D019 Mn3Ge, +2.4% biaxial strain in the (11-20) plane, other dimensions held
functional: PET-OMat-S (machine-learned potential)
frequency of the lowest Γ-point optical mode (negative values denote imaginary frequencies): 49.31 cm-1

Hf3C2N (P-3m1)
functional: r2SCAN+D3(BJ)-ATM
density of states N(E) averaged over approximately EF ± 0.2 eV: 0.147 states/eV per atom

Al1 O3 Sc1 (P21/m, No. 11), -3% biaxial strain in the (100) plane
functional: DFT-PBEsol
atomic volume: 11.5 Å³ per atom
experiment: unstrained Al1 O3 Sc1 (Pnma): volume = 9.30 Å³/atom (283 K, diffraction)

B2 NiMn
functional: DFT (r2SCAN)
atomic volume: 12.4 Å³ per atom
experiment: volume = 13.23 Å³/atom (diffraction)